Crystal & Space group & Case & Functional & Remark & Result & observed \\
\hline
La₄S₅O & Cm & biaxially strained by -1.2% in the (001) plane & PBE & - & maximum first-shell bond length around sulfur 3.426 Å; relative change in the (001) interplanar spacing 1.323 % & - \\
La2FeSiO6 & P-1 & - & PBE & not the ground state & atomic volume 11.6 Å³ per atom & - \\
ordered In₀.₂Ga₀.₆Al₀.₂Sb & R3m & biaxially strained by +1% in the (0001) plane & PBE & - & atomic volume 31.8 Å³ per atom & - \\
Na₃NbO₈ (sodium niobium oxide) & I4̄2m & biaxially strained by -2% in the (001) plane & PBE & - & atomic volume 12.9 Å³ per atom & - \\
Y₃Si₆N₁₁ & P4bm & - & GFN1-xTB (tight binding) & - & calculated minimum direct energy gap 0.544 eV & - \\
Zr₃Ni₃Sb₄ (zirconium nickel antimonide) & I4̄3d & P = 5 GPa & PBEsol & - & atomic volume 17.7 Å³ per atom & Zr3Ni3Sb4 (I-43d) at ambient pressure: volume 18.60 Å³/atom (295 K, diffraction) \\
zinc-blende GaSb & F-43m & - & PBE & - & polycrystalline longitudinal sound velocity 3.961 km s⁻¹; transverse wave speed c_T in a polycrystalline solid 2.330 km s⁻¹; Debye characteristic temperature from elastic data 247.4 K & longitudinal speed of sound 4.3 km/s, transverse speed of sound 2.52 km/s, Debye temperature 269 K (zincblende, calorimetric, low-temperature limit) \\
yttrium(III) chloride (YCl₃) & - & 2D slab & r²SCAN & - & E_vac − E_VBM 8.77 eV & - \\
intermetallic TiTaNb₂Co₈ & R3m & - & MACE-MPA-0 (machine-learned potential) & - & lowest zone-center optical phonon frequency (negative if imaginary) 71.95 1/cm & - \\
intermetallic PtNiGa₂ & P4/mmm & biaxially strained by -1.2% in the (001) plane & PBEsol & - & density of states within about 0.2 eV of the Fermi energy 0.457 states/eV per atom; ΔE vs. the undeformed cell 0.384 meV/atom; mean in-plane stress (negative in compression) -0.322 GPa & - \\
ordered GaTe₀.₂₅Se₀.₂₅S₀.₅ & P3m1 & - & PBE+D3(BJ) & - & hole effective mass m_h* harmonically averaged over directions 0.246 m₀; G_H 20.63 GPa; modulus of elasticity (Hill average) 50.96 GPa; elastic constant C11 93.53 GPa; elastic constant C12 25.53 GPa & - \\
ordered Hf₀.₂₅Ti₀.₇₅O₂ & Cmmm & biaxially strained by -1% in the (001) plane & SevenNet-l3i5 (machine-learned potential) & - & atomic volume 11.1 Å³ per atom & - \\
Nb₄CN₂ & I4/mmm & - & PET-OMAD-S (machine-learned potential) & - & atomic volume 11.9 Å³ per atom & - \\
ordered In₀.₅Al₀.₅P₀.₅Sb₀.₅ & P4̄m2 & -3% [100] uniaxial strain, lateral dimensions fixed & r²SCAN & - & calculated minimum direct energy gap 0.345 eV & - \\
intermetallic WNb₃ & Pmma & - & PET-OMAD-S (machine-learned potential) & - & bulk modulus 176 GPa & - \\
ordered W₀.₅Mo₀.₅Al₅ & P312 & biaxially strained by -1% in the (101̄0) plane & PBE & - & density of states within about 0.4 eV of the Fermi energy 0.192 states/eV per atom; ΔE vs. the undeformed cell 2.743 meV/atom; mean in-plane stress (negative in compression) -2.889 GPa & - \\
nickel(II) selenide (NiSe) & P4₂/mmc & +3% [001] uniaxial strain, lateral dimensions fixed & PBEsol & - & ⟨v_F⟩ 1.821 10⁵ m/s; ΔE vs. the undeformed cell 9.613 meV/atom; stress along the uniaxial loading direction (positive for tension) 5.300 GPa & - \\
SnGeSi₄ & Cm & +2.4% [100] uniaxial strain, lateral dimensions fixed & MACE-MPA-0 (machine-learned potential) & - & ΔE vs. the undeformed cell 4.933 meV/atom; stress along the uniaxial loading direction (positive for tension) 2.615 GPa & - \\
wurtzite gallium(III) arsenide & P6₃mc & - & RPBE & without LO-TO splitting & highest-frequency Γ mode without LO–TO splitting 249 1/cm & GaAs (P63mc): highest zone-centre phonon 267 cm⁻¹ (nanostructure, Raman scattering at room temperature) \\
HfTiSi2 & Cmmm & - & MS2 & - & calculated VBM–CBM gap 0.00 eV & - \\
ordered In₀.₂₅Ga₀.₇₅S & P3m1 & - & rev-vdW-DF2 & - & hole effective mass m_h* harmonically averaged over directions 0.315 m₀ & - \\
zinc-blende SnC & F-43m & - & HSE03 & - & calculated minimum direct energy gap 1.462 eV & - \\
MnO & R-3m & -1.5% biaxial strain in the (0001) plane & r²SCAN & - & magnetization M 0.00 μB per atom & - \\
Nb₄CN₃ & P3m1 & ordered, space group P3m1, 25% unlike pairs & r²SCAN & - & calculated VBM–CBM gap 0.00 eV & - \\